First-principles data

Task: estimate the GFN1-xTB (tight binding) result for 3R-MoSe$_2$ [R3m, rhombohedral] (-1% equibiaxial strain in (0001)) (remark: doubtful: it relaxed to a cell whose proportions differ from the given one's by over 8%).
Answer: volume 19.8 Å^3/atom

Task: estimate the PW91 result for trigonal As1 Cd2 Cl1 [P3m1, trigonal].
Answer: volume 30.8 Å^3/atom

In the lab, Ni (Fm-3m) shows a volume of 10.94 Å³/atom (293 K, diffraction).
Task: estimate the r2SCAN result for hcp Ni.
Answer: volume 10.6 Å^3/atom

Task: estimate the r2SCAN result for Sr2OCl2 [Cmmm].
Answer: volume 24.1 Å^3/atom

Task: estimate the PBEsol result for orthorhombic Li3 Se2 Ta1 Te2 [Cmm2, orthorhombic].
Answer: volume 32.3 Å^3/atom

Q: What does EAM (force field) give for orthorhombic intermetallic Co$_2$NiCu$_2$ [Imm2, orthorhombic]?
A: The volume is 11.3 Å^3/atom.

Task: estimate the MACE-MPA-0+D3(BJ) (machine-learned potential) result for wurtz-stannite Ag$_2$CdGeS$_4$.
Answer: volume 22.8 Å^3/atom

When unstrained GaP (F-43m) is measured, the volume is 20.24 Å³/atom (diffraction).
Task: estimate the vdW-DF-cx result for 2H-GaP (+2% equibiaxial strain in (10$\bar{1}$0)).
Answer: volume 21.4 Å^3/atom

Task: estimate the PBEsol+U result for Cu2InAlO4 [C2/m].
Answer: volume 11.7 Å^3/atom

Task: estimate the PBEsol result for hexagonal ordered W$_{0.25}$Mo$_{0.75}$N [P$\bar{6}$m2, hexagonal].
Answer: volume 9.9 Å^3/atom

As measured, Si (Fd-3m) has a volume of 20.02 Å³/atom (300 K, diffraction).
Task: estimate the PBE result for hexagonal diamond Si [P63/mmc].
Answer: volume 20.4 Å^3/atom

In experiments on Te (P3221), the volume is 33.77 Å³/atom (diffraction).
Q: What does PET-MAD-S 1.6 (machine-learned potential) give for orthorhombic Te [Cmmm, orthorhombic]?
A: The volume is 32.4 Å^3/atom.

Q: What does PET-MAD-S 1.6 (machine-learned potential) give for RuPtCu2Al8 [C222, #21]?
A: The volume is 15.2 Å^3/atom.

Q: What does SevenNet-l3i5+D3(BJ) (machine-learned potential) give for HS [P41212]?
A: The volume is 15.2 Å^3/atom.

Task: estimate the PET-MAD-S 1.6 (machine-learned potential) result for orthorhombic ordered Hf$_{0.25}$Zr$_{0.375}$Ti$_{0.375}$Si [Pmm2, orthorhombic] (under an applied pressure of 6 GPa).
Answer: volume 16.1 Å^3/atom

Experiment gives C (Fd-3m) a volume of 5.67 Å³/atom (323 K, diffraction).
Q: What does WC give for BC8 C?
A: The volume is 5.6 Å^3/atom.